DFT results

crystal, space group, system, functional, remark, result, experiment
Ba2TiPbO6, #38, -, DD-PBE0, -, computed smallest direct gap 2.591 eV, -
cubic strontium fluoride, #225, -, SevenNet-l3i5 (machine-learned potential), -, volume 17 Å³ per atom, volume 16.26 Å³/atom (diffraction)
AlIn2GaO6, #187, -, PBEsol, -, electron effective mass 0.23 electron masses, -
Ti3Zn2Cd, #65, -, SOGGA, -, formation energy -0.1 eV per atom, -
AgMn2GaTe4, #121, in the AgMn2InTe4 lattice, MS0, -, computed smallest direct gap 1.400 eV, -
Al3AsSb2, P3m1, -, PBEsol, -, hole mass (harmonic mean over directions) 0.182 m_e; shear modulus (Hill average) 31.22 GPa; Young's modulus (Hill average) 79.46 GPa; elastic constant C11 104.5 GPa; elastic constant C12 36.68 GPa, -
Sc2SSe2, #71, -, mBEEF, -, formation energy -1.9 eV per atom, -
CaRuAs, #187, -, rMS-RPBEl, -, volume 22 Å³ per atom, -
LaY2CuO6, #6, -, PBEsol+DMFT, -, largest lasting moment of a d shell in the paramagnet 0.000 μB; largest instantaneous moment of a d shell 0.815 μB, -
Sr5Ca3N4Se, #8, -, PET-OMat-S (machine-learned potential), -, formation energy -0.8 eV per atom, -
calcium metaphosphate, #12, -, optPBE-vdW, -, electron effective mass 0.52 electron masses, -
AuPdAgIn, #47, -, HSE06, -, lowest optical phonon at the zone centre (negative if imaginary) 85.27 cm⁻¹, -
TiAl3-type Pd3In, -, -, HSE12s, without LO-TO splitting, highest zone-center phonon 200 cm⁻¹, -
YPd2Al3, P6/mmm, on the lattice of YCu2Al3, r2SCAN, -, "density of states within about 0.2 eV of the Fermi level 0.381 states/eV per atom; Drude plasma energy (mean over directions) 5.687 eV; Drude plasma energy (in the basal plane) 5.593 eV; Drude plasma energy (along c) 5.869 eV; resistivity times mean free path, ρλ (mean over directions) 11.74 10⁻¹⁶ Ω m²; resistivity times mean free path, ρλ (in the basal plane) 11.67 10⁻¹⁶ Ω m²", -
RbIrS2, R-3m, -, PBEsol, -, computed band gap 0.0 eV, -
GaSbTeO6, P312, -, PBEsol, -, hole mass (harmonic mean over directions) 0.703 m_e; shear modulus (Hill average) 25.02 GPa; Young's modulus (Hill average) 65.63 GPa; elastic constant C11 187.7 GPa; elastic constant C12 100.7 GPa; elastic constant C13 26.95 GPa, -